Simulation summary

We ran HISS on Be2Si in Fm-3m and found that its volume is 12.2 Å³ per atom.

We ran HSE06 on δ-Al3Pd2 in P-3m1 (remark: without LO-TO splitting) and found that its top optical phonon is 334 cm⁻¹.

We ran HISS on MgCd2Zn2O5 in R3m (-2% biaxial strain in the (10-10) plane) and found that its volume is 13.1 Å³ per atom.

When Nb4Rh4SbSn3 in P-43m (keeping the Nb4Rh4Bi3Sb lattice) is calculated with r2SCAN+rVV10, the density of states within about 0.4 eV of the Fermi level is 0.945 states/eV per atom.

When CaCoOS in Cmc21 is calculated with PBEsol+U, the largest spin moment on one atom is 2.454 μB. When CaCoOS (P63mc) is measured, the ordered moment is 2.72 μB (for Co, 8 K, neutron powder diffraction).

When AgCuInSe4Tl in I-4 is calculated with r²SCAN, the volume is 26.8 Å³ per atom.

When Ba2Zn2AsSbF2 in P4mm (-1.5% uniaxial strain along [100], other dimensions held) is calculated with PBEsol (remark: doubtful: the smearing may have much effect on the result), the lowest optical phonon at the zone centre (negative if imaginary) is 46.61 cm⁻¹.

When Mo3Nb5 in P4/mmm is calculated with HSE06, the energy of formation is -0.12 eV per atom.

When BiFTe in P63mc (biaxially strained by +2% in the (0001) plane, cell otherwise fixed) is calculated with PBE0-1/3+SOC, the theoretical smallest direct gap is 2.283 eV, the energy relative to the unstrained cell is 6.225 meV/atom and the mean in-plane stress, positive in tension is 1.661 GPa.

We ran r2SCAN+rVV10 on Co2HfSi2 in I4/mmm (-0.75% biaxial strain in the (100) plane) and found that its volume is 12.9 Å³ per atom.

We ran PBE0 on Cd2SSe in P-4m2 (SL with (m, n) = (3, 3)) and found that its theoretical band gap is 2.34 eV.

We ran GW (G0W0 from r2SCAN) on S2Zr in R-3m and found that its theoretical band gap is 1.91 eV. Experiment gives S2Zr (C6, P-3m1) a band gap of 1.68 eV (indirect).